| Crystal | Space group | Case | Theory | Remark | Result | experiment |
|---|---|---|---|---|---|---|
| HfTiSe₄ | P-4m2, tetragonal | at 4 GPa | PBEsol | doubtful | density of states within about 0.2 eV of the Fermi level 0.122 states/eV per atom | - |
| Pb₂ZrNbO₆ | P4mm, tetragonal | - | PBEsol | - | volume 14.0 Å³/atom | - |
| Mg₄NAsCl₂ | I-4m2, tetragonal | - | AM05 | doubtful | hole mass (harmonic mean over directions) 0.839 m_e | - |
| HfSiC₂ | P6₃mc, hexagonal | - | PET-OMat-S (machine-learned potential) | - | bulk modulus 157 GPa | - |
| TiZr₃O₈ | I4/mmm, tetragonal | - | LDA | - | calculated smallest direct gap 1.662 eV | - |
| LaAl2Ge2 | P-3m1 | +1.5% biaxial strain in the (0001) plane | PBEsol | - | strain normal to the (0001) plane -1.298 % | - |
| SnTiS₂Se₂ | P3m1, trigonal | - | PBE+D3(BJ) | - | density of states within about 0.2 eV of the Fermi level 0.529 states/eV per atom | - |
| Ge₂Ga₂S₅ | P-3m1, trigonal | - | rev-vdW-DF2 | - | density of states within about 0.2 eV of the Fermi level 0.111 states/eV per atom | - |
| PbTiO₃ (lead(II) titanate) | Pm-3m, cubic | same cell size and shape as PbHfO₃ | GW (G0W0@PBE) | - | calculated smallest direct gap 2.709 eV | - |
| Rb₂Na₂OBr₂ | I4/mmm, tetragonal | - | LDA | - | mean electron mass 0.32 m_e | - |
| ZrS₂ (zirconium disulphide) | Pca2₁, orthorhombic | - | SCAN | doubtful: it includes the strain energy of another functional's geometry | energy relative to the Fm-3m structure -197.7 meV/atom | - |
| LaIrP | I4₁md, tetragonal | - | r2SCAN | - | volume 20.7 Å³/atom | - |
| 4H-carborundum | - | biaxially strained by +1.5% in the (0001) plane, cell otherwise fixed | non-SCC DFTB (tight binding) | without LO-TO splitting | top optical phonon 765 cm-1 | unstrained SiC (3-layer polytype, F-43m): highest zone-centre phonon = 795 cm⁻¹ (Raman) |
| luzonite AlGa₃As₄ | - | - | RPBE | - | Poisson's ratio (Hill average) 0.223; Vickers hardness (empirical estimate) 5.929 GPa; longitudinal speed of sound in a polycrystal 4.909 km/s; transverse speed of sound in a polycrystal 2.933 km/s; elastic Debye temperature 333.3 K | - |
| InGaS₂ | - | two-dimensional crystal, same cell size and shape as InGaSe₂ | PBEsol | without LO-TO splitting | top optical phonon 301 cm-1 | - |
| ScAlN₂ | Pna2₁, orthorhombic | -0.75% equibiaxial strain in (100) | HSE06 | - | calculated smallest direct gap 3.731 eV | - |
| Y₄Bi₃Sb | Pm-3m, cubic | shear strain of +1.5% between the [110] and [001] directions | r2SCAN | - | lowest optical phonon at the zone centre (negative if imaginary) 52.26 cm⁻¹ | - |
| CaAu₂Cd | Fm-3m, cubic | - | AM05 | - | density of states within about 0.2 eV of the Fermi level 0.376 states/eV per atom; mean Fermi velocity 9.460 10⁵ m/s | - |
| Cd₄S₂SeTe | R3m, rhombohedral | - | PBE | - | calculated band gap 0.00 eV | - |
| wurtzite cadmium(II) selenide | - | +1.6% equibiaxial strain in (0001) | PW91 | without LO-TO splitting | top optical phonon 181 cm-1 | - |
| WTe₂ (tungsten(IV) telluride) | - | two-dimensional crystal, in-plane uniaxial ε = -1.6%, ⊥ shortest lattice translation | HSE06@PBE | doubtful: the step to a band edge, which was taken from another method's bands, may not hold here | ionization energy 4.81 eV | - |
| ε-TiH2 | I4/mmm | -1% biaxial strain in the (110) plane | revPBE | without LO-TO splitting | top optical phonon 1323 cm-1 | - |
| c-boron nitride | - | - | PBE | - | mean electronic relative permittivity 4.614 | electronic permittivity = 4.5 (zincblende) |
| galaxite (manganese(II) aluminate) | - | -2.4% equibiaxial strain in (001) | r2SCAN | - | density 4.270 g/cm³; mean distance to the nearest neighbour 1.911 Å; shortest distance from Al to its first shell of neighbours 1.897 Å; longest distance from Al to its first shell of neighbours 1.941 Å; strain normal to the (001) plane 2.853 % | unstrained MnAl2O4 (spinel, Fd-3m): density = 4.04 g/cm³ (X-ray density) |